Benchmark for KAgC2 (P4/mmm)

Highest zone-center phonon (calculated without LO-TO splitting)
- calculated, PBE0: 2055 cm⁻¹
- calculated, optB86b-vdW: 1971 cm⁻¹
- calculated, HISS: 2111 cm⁻¹
- calculated, vdW-DF2: 1962 cm⁻¹
- calculated, PET-OMat-S (machine-learned potential): 1960 cm⁻¹
- calculated, r2SCAN: 2014 cm⁻¹
- calculated, MACE-MPA-0 (machine-learned potential): 1935 cm⁻¹
- calculated, PBEsol: 1981 cm⁻¹
- calculated, HSE06: 2049 cm⁻¹
- calculated, LDA: 2001 cm⁻¹
- measured: 1963 cm⁻¹ (Raman)